Computed values

elemental silicon [C2/m, #12], (001) in-plane biaxial strain of +1.5% | r2SCAN | mean atomic volume 21.3 Å³ per atom; vs lab value: unstrained Si (Fd-3m): volume 20.02 Å³/atom (diffraction)